C8H20Cl4O6Tc (space group Fdd2, No. 43) | r²SCAN+rVV10 | atomic volume 10.1 Å³ per atom
CsYTiSe4 (space group P21/m) | r²SCAN+rVV10 | atomic volume 31.1 Å³ per atom
LiTi8O16 (space group P1, No. 1) | r²SCAN+U | atomic volume 10.5 Å³ per atom
MgFeTiO4 (space group P4122, No. 91) | r²SCAN+U | atomic volume 10.9 Å³ per atom
Tl3SmSb2Se6 (space group C2/m) | r²SCAN+rVV10 | atomic volume 28.7 Å³ per atom
Hf3NbGa2 (space group Cmmm, No. 65) | r2SCAN meta-GGA | atomic volume 18.7 Å³ per atom
C7H13Cl2N3O2 (space group P21) | r²SCAN+rVV10 | atomic volume 9.7 Å³ per atom
CoIrPt14 (space group Amm2, No. 38) | r2SCAN meta-GGA | atomic volume 15.1 Å³ per atom
YMoGe3 (space group P63/mmc, No. 194) | r2SCAN meta-GGA | atomic volume 18.9 Å³ per atom
Ag3VO4 (space group Pmn21, No. 31) | r2SCAN meta-GGA | atomic volume 15.0 Å³ per atom; vs measured: Ag3VO4 (C2/c): volume 14.58 Å³/atom (100 K, diffraction)
LaNi2Cu (space group R-3m, No. 166) | r2SCAN meta-GGA | atomic volume 15.5 Å³ per atom
C10H10CdI2N10 (space group P-1, No. 2) | r²SCAN+rVV10 | atomic volume 13.1 Å³ per atom
Na2LiCuTe2 (space group Ibam, No. 72) | r2SCAN meta-GGA | atomic volume 23.5 Å³ per atom
LaPd4S2 (space group P42/mnm) | r2SCAN meta-GGA | atomic volume 17.1 Å³ per atom
RbPu4O12 (space group C2/m) | r2SCAN meta-GGA | atomic volume 17.6 Å³ per atom
ScPd6Pt (space group P4/mmm, No. 123) | r2SCAN meta-GGA | atomic volume 15.3 Å³ per atom